Simulation summary

DFT-PBEsol predicts that V3B4 (Immm) (-1.6% biaxial strain in the (001) plane) has a density of states within about 0.2 eV of the Fermi energy of 0.393 states/eV per atom, a strain energy E_s of 9.825 meV atom⁻¹ and an average in-plane stress (σ_xx + σ_yy)/2 (tensile > 0) of -11.77 GPa.

PET-MAD-S 1.6+D3(BJ) (machine-learned potential) gives BiFTe (#186) a Voigt–Reuss–Hill shear modulus of 10.70 GPa, a Young's modulus (Voigt–Reuss–Hill average) of 28.79 GPa, an elastic stiffness constant C11 of 78.02 GPa, an elastic stiffness constant C12 of 30.81 GPa, an elastic stiffness constant C13 of 16.43 GPa and an elastic stiffness constant C33 of 30.91 GPa.

DFT-PBEsol gives NbSi₂Ta (#25) a formation energy of -0.4 eV per atom.

PBE+D3(BJ) predicts that AlB7P8 (Imm2) has a cell parameter a of 3.270 Å, a lattice constant b of 27.38 Å, a c lattice constant of 5.763 Å, a volumetric mass density of 2.256 g cm⁻³, an average distance from each atom to its closest neighbor of 1.881 Å and a distance from aluminum to the closest atom in its first coordination shell of 2.064 Å.

MACE-MPA-0 (machine-learned potential) predicts that HfO₈Ti₂V (#89) has an average volume per atom of 10 Å³/atom.

DFT-r2SCAN gives TaAg3 (Pm-3m) an average volume per atom of 18 Å³/atom.

DFT (LDA) predicts that Be₃CdSSe₃ (#160) has an elastic stiffness constant C13 of 50.16 GPa, an elastic stiffness constant C33 of 143.3 GPa, an elastic stiffness constant C44 of 34.19 GPa, a ν_VRH of 0.293, a longitudinal sound speed in the polycrystalline material of 5.277 km s⁻¹ and an isotropic aggregate V_S of 2.854 km s⁻¹.

PET-OMat-S (machine-learned potential) predicts that hexagonal tungsten carbide (#187) (-2% equibiaxial strain in (0001)) has an average volume per atom of 10 Å³/atom. Experimentally, unstrained WC (P-6m2) has a volume of 10.38 Å³/atom (diffraction).

DFT-PBEsol gives InO₃Sc (#161) an average volume per atom of 12 Å³/atom.

WC predicts that Cd₂PbSSe₂ (#164) (+2.4% equibiaxial strain in (0001)) (remark: without LO-TO splitting) has a maximum zone-center phonon frequency (no LO-TO splitting) of 206 cm^-1.

DFT-r2SCAN gives GaLuO₃ (#12) (remark: doubtful) a directionally averaged hole effective mass (harmonic mean) of 1.652 m_e.

DFT-PBE predicts that GeO₄Sn (#119) (under uniaxial strain of -1.2% in the [001] direction) has a mean transverse strain ε_trans of 0.408 %.